How well do first-principles methods describe LuBa2Cu3O6 (P4/mmm)?

Lattice constant c
- calculated, DFT-r2SCAN: 11.93 Å
- expt.: 11.841 Å (diffraction)

Lattice constant a
- calculated, DFT-r2SCAN: 3.823 Å
- expt.: 3.84 Å (diffraction)

Volume
- calculated, r2SCAN+U: 14.54 Å³/atom
- calculated, DFT-PBEsol: 14.24 Å³/atom
- calculated, DFT-PBE: 15.08 Å³/atom
- calculated, DFT-r2SCAN: 14.53 Å³/atom
- calculated, SevenNet-0 (machine-learned potential): 15.05 Å³/atom
- calculated, PW91: 15.07 Å³/atom
- calculated, PET-MAD-S 1.6 (machine-learned potential): 14.56 Å³/atom
- calculated, PET-OMat-S (machine-learned potential): 15.04 Å³/atom
- calculated, r2SCAN+D4: 14.4 Å³/atom
- expt.: 14.55 Å³/atom (diffraction)